First-principles data

At the optB86b-vdW level, rhombohedral Al2Li3 [R-3m, no. 166] shows an energy of formation of -0.20 eV per atom.
Experiment gives S3Th2 (Pnma) a formation enthalpy of -262 kcal/mol (298 K). According to PBE0, orthorhombic S3Th2 [Pnma, no. 62] has an energy of formation of -2.20 eV per atom.
In experiments on Tl2O (R-3m), the formation enthalpy is -175 kJ/mol (298 K). According to HSE06, corrected for spin-orbit coupling, Tl2O [R-3m] has an energy of formation of -0.41 eV per atom.
In the lab, Co2Al5 (P63/mmc) shows a formation enthalpy of -290 kJ/mol (experimental value quoted from de Boer et al.). According to OFR2, Co2Al5 [P63/mmc] has an energy of formation of -0.45 eV per atom.
According to PBE0, CdI2-type Se2Zr has an energy of formation of -1.57 eV per atom.
At the PBE level, orthorhombic BaIn2La2Se7 [Pbam, no. 55] shows an energy of formation of -1.45 eV per atom.
When O3U (P21) is measured, the formation enthalpy is -292.6 kcal/mol (β, 298 K, solution calorimetry). At the r2SCAN level, β-O3U shows an energy of formation of -3.19 eV per atom.
As measured, As2Te3 (C2/m) has a formation enthalpy of -9 kcal/mol (298 K). At the OFR2 level, alpha-As2Te3 shows an energy of formation of -0.01 eV per atom.
At the r²SCAN+D3 level, wakefieldite-(Nd) (NdO4V) shows an energy of formation of -3.26 eV per atom.
In experiments on Cr2FeO4 (Fd-3m), the formation enthalpy is -1444.7 kJ/mol (chromite, 298 K). At the PBEsol level, spinel Cr2FeO4 shows an energy of formation of -1.71 eV per atom.
As measured, CuInTe2 (I-42d) has a formation enthalpy of -107.1 kJ/mol, or -0.2775 eV/atom. At the vdW-DF3-opt2 level, CuInTe2 [I-42d] shows an energy of formation of -0.22 eV per atom.
According to vdW-DF2, orthorhombic Ba2GdInTe5 [Cmc21, no. 36] has an energy of formation of -1.38 eV per atom.
At the r²SCAN+D3 level, Pb4(BO3)2(SO4) [P21/c] shows an energy of formation of -1.83 eV per atom.
At the LDA level, cubic GaHfNi2 [Fm-3m, no. 225] shows an energy of formation of -0.60 eV per atom.
In experiments on CaTiSiO5 (sphene), the formation enthalpy is -2596.6 kJ/mol (298.15 K). According to revPBE, CaTiSiO5 [C2/c] has an energy of formation of -2.88 eV per atom.
At the LDA level, corundum-type Co4Nb2O9 shows an energy of formation of -1.85 eV per atom.
Experimentally, USi2 (I41/amd) has a formation enthalpy of -131 kJ/mol (direct-reaction calorimetry). According to SCAN, USi2 [I41/amd] has an energy of formation of -0.18 eV per atom.
According to r2SCAN, orthorhombic NaO6ScSe2 [Pnma, no. 62] has an energy of formation of -1.87 eV per atom.
Measurements on AlTa2 (P42/mnm) find a formation enthalpy of -34.2 kJ/mol (298 K, Knudsen effusion mass spectrometry). According to r²SCAN+rVV10, corrected for spin-orbit coupling, sigma-AlTa2 has an energy of formation of -0.30 eV per atom.
In the lab, RbSb (P212121) shows a formation enthalpy of -100 kJ/mol (298.15 K, National Bureau of Standards selected value). According to vdW-DF2, RbSb [P212121] has an energy of formation of -0.52 eV per atom.
According to r²SCAN0, defect chalcopyrite HgIn2Te4 [I-4] has an energy of formation of -0.51 eV per atom.
At the r²SCAN+D4 level, pyrite-type S2Zn shows an energy of formation of -0.54 eV per atom.
According to LDA, monoclinic Re4Si7 [Cm, no. 8] has an energy of formation of -0.49 eV per atom.
At the MS2 level, tetragonal CeIn5Rh [P4/mmm, no. 123] shows an energy of formation of -0.48 eV per atom.
According to revTPSS, cubic Laves phase HoRh2 has an energy of formation of -0.72 eV per atom.
When BF4Na (Cmcm) is measured, the formation enthalpy is -1844.7 kJ/mol (298 K). According to LAK, ferruccite (BF4Na) [Cmcm, no. 63] has an energy of formation of -3.20 eV per atom.
At the LDA level, orthorhombic CdCu2S4Si [Pmn21, no. 31] shows an energy of formation of -0.57 eV per atom.
According to PBE+D3, C15 Al2Yb has an energy of formation of -0.44 eV per atom.
In experiments on Cs2CrO4 (Pnma), the formation enthalpy is -1429 kJ/mol (orthorhombic). According to BEEF-vdW, with its ensemble's spread, Cs2CrO4 [Pnma] has an energy of formation of -2.11 eV per atom.
At the PBEsol level, Cs2TeI6 [Fm-3m] shows an energy of formation of -0.82 eV per atom.
Measurements on NiO4W (P2/c) find a formation enthalpy of -1128.4 kJ/mol (298 K). At the PBE+U level, wolframite NiO4W shows an energy of formation of -1.91 eV per atom.
According to HSE06, hexagonal O6RbScSe2 [P63mc, no. 186] has an energy of formation of -1.80 eV per atom.